First-principles data

We ran DFT-HSE06 on rubidium hydride (RbH) (Pm3̄m, no. 221) and found that its calculated max. energy gap near E_F is 3.330 eV and its calculated occupied-unoccupied gap is 3.330 eV. In the lab, RbH (Fm-3m) shows a band gap of 4.91 eV (powder, optical transmission).
We ran r2SCAN+SOC on W₂Ni₅Pt (Fmmm, no. 69) (pair in the close arrangement) (remark: doubtful: it includes the strain energy of another functional's geometry) and found that its defect–defect interaction energy (negative if attractive) is 0.294 eV.
We ran HSEsol+SOC on the (100) facet of SrB₂C₂ (P4/mbm, no. 127) (5.4 Å thick film) and found that its calculated E_g is 2.18 eV.
We ran DFT-PBEsol on the (101̄0) facet of ScZr₂Zn₆ (P6/mmm, no. 191) (6.4 Å thick film) and found that its calculated E_g is 0.00 eV.
We ran DFT-PBEsol on Au3In (Pmmn) and found that its volume is 17.9 Å^3/atom. Measurements on it find a volume of 17.98 Å³/atom (diffraction).
We ran DFT-r2SCAN on a neutral N vacancy (VN) (next to 1 Ga and 3 In) in In₂Ga₂N₃As (R3m, no. 160) (simulation box of 32 atoms) and found that its average nearest-neighbor outward relaxation at the defect site is -0.067 Å and its largest atomic shift in the host crystal is 0.099 Å.
We ran DFT-HSE06 on Ca₃Cu₂Mn₂Sb₄ (P3̄m1, no. 164) and found that its DOS within ~0.4 eV of E_F is 0.067 states/eV per atom and its largest single-site spin moment (m_max) is 4.373 μB.
We ran DFT-HSE06 on the (100) facet of Ga₅As₄Sb (I4̄m2, no. 119) (4.1 Å thick film) and found that its EA is 3.55 eV.
When a Pt substitutional on Zr (PtZr) (3-fold site) in hexagonal zirconium monoxide (with 5.56% platinum) is calculated with DFT-r2SCAN, the DOS within ~0.4 eV of E_F is 0.163 states/eV per atom.
When HfSn₄S₉Se (Cm, no. 8) is calculated with HSE06+D3(BJ), the calculated E_g is 1.43 eV.
We ran PET-OMat-S (machine-learned potential) on Ti4NiGaN2 (P-6m2) and found that its volume is 12.5 Å^3/atom.
When Ba₄In₄As₃P (Pm, no. 6) is calculated with rMS-RPBEl, the DOS within ~0.4 eV of E_F is 0.196 states/eV per atom.
We ran DFT-r2SCAN on Cl substituting for S in In5Te2Se2S (R3m) (1 in 4) and found that its DOS within ~0.4 eV of E_F is 0.341 states/eV per atom.
When a neutral Ti vacancy (VTi) in Hf₂Ti₂C₃N (R3̄m, no. 166) (simulation box of 32 atoms) is calculated with DFT-r2SCAN, the DOS within ~0.4 eV of E_F is 0.194 states/eV per atom.
When a Sn substitutional on vanadium (Sn_V) in Ti₃VC₂N₂ (P4/mmm, no. 123) (on 1 of 4 sublattice sites) is calculated with DFT-HSE06, the energy of substitution is 5.67 eV.
When the (100) facet of Cd₂SeTe (Pmn2₁, no. 31) (4.5 Å thick film) is calculated with r2SCAN+rVV10 (remark: doubtful: it includes the strain energy of another functional's geometry), the specific surface energy is 0.35 J/m2.
We ran r2SCAN+D4 on Ba₂AuIn₃Al₄ (P4̄m2, no. 115) and found that its DOS within ~0.4 eV of E_F is 0.341 states/eV per atom.
We ran DFT-HSE06 on the (110) facet of BaSc₄Al₅ (P4/mmm, no. 123) (9.8 Å thick film) (remark: doubtful: it includes the strain energy of another functional's geometry) and found that its specific surface energy is 0.98 J/m2.
We ran DFT-HSE06 on the (11-20) surface of B5P2AsSb2 (R3m) (6.9 Å film) and found that its ionization potential is 5.52 eV.
We ran SevenNet-l3i5 (machine-learned potential) on a neutral native O interstitial (Oᵢ) in SrCaGa₄O₈ (Imm2, no. 44) (28-atom host supercell, chemical potentials taken from the elemental phases) and found that its formation energy is 1.24 eV.
When the (112̄0) facet of LaYP₂ (R3̄m, no. 166) (10.2 Å thick film) is calculated with DFT-r2SCAN, the calculated E_g is 0.00 eV.
When a Ga substitutional on Nb (GaNb) (12-fold site) in Nb₅Te₄ (I4/m, no. 87) (on 1 of 25 sublattice sites) is calculated with DFT-r2SCAN, the DOS within ~0.4 eV of E_F is 0.412 states/eV per atom.
We ran DFT-r2SCAN on a Ti substitutional on vanadium (Ti_V) in rutile vanadium dioxide (P4₂/mnm, no. 136) (on 1 of 8 sublattice sites) and found that its DOS within ~0.4 eV of E_F is 0.393 states/eV per atom, its DOS spin polarization near E_F is 99.55 %, its total spin moment m_s of the cell is 7 μB and its largest single-site spin moment (m_max) is 1.149 μB.
We ran DFT-HSE06 on MnCoPtGa (F-43m) and found that its DOS within ~0.2 eV of E_F is 0.244 states/eV per atom, its DOS spin polarization near E_F is 8.11 % and its largest single-site spin moment (m_max) is 3.930 μB.
We ran HSE06+D3(BJ) on an atomically thin sheet of N₂SI₂ (P2₁/c, no. 14) (thickness of 2 layers) and found that its calculated E_g is 2.72 eV.
We ran HSE03 on CsKTl₂Se₄ (I422, no. 97) and found that its calculated E_g is 1.82 eV.
When the (010) facet of La₂Mn₂CGe₂ (C2/m, no. 12) (8.2 Å thick film) is calculated with DFT-HSE06 (remark: doubtful: it includes the strain energy of another functional's geometry), the specific surface energy is 0.18 J/m2.
We ran DFT-PBEsol on a C substitutional on N (CN) (site 4 of 4) in Hf₅TiN₆ (P2/m, no. 10) (on 1 of 12 sublattice sites) and found that its DOS within ~0.4 eV of E_F is 0.320 states/eV per atom.
When a C substitutional on Zn (CZn) in gahnite (zinc aluminate) (on 1 of 8 sublattice sites) is calculated with DFT-r2SCAN, the calculated max. energy gap near E_F is 3.088 eV and the calculated occupied-unoccupied gap is 3.088 eV.
When KNa2Sb (Fm-3m) is calculated with LDA (VWN), the calculated lowest direct band-gap energy E_dir is 0.643 eV. When it is measured, the band gap is 1.0 eV (cubic, AlCu2Mn type, p-type).
We ran DFT-HSE06 on the (001) facet of SrSnF₆ (Fm3̄m, no. 225) (4.4 Å thick film) and found that its average nearest-neighbor distance ⟨d_NN⟩ is 2.021 Å, its distance between the top and bottom atomic planes of the slab is 3.817 Å and its minimum interatomic distance is 1.909 Å.
When NbWS2Se2 (C2/m) is calculated with r2SCAN+D3(BJ), the average layer-to-layer distance is 6.335 Å.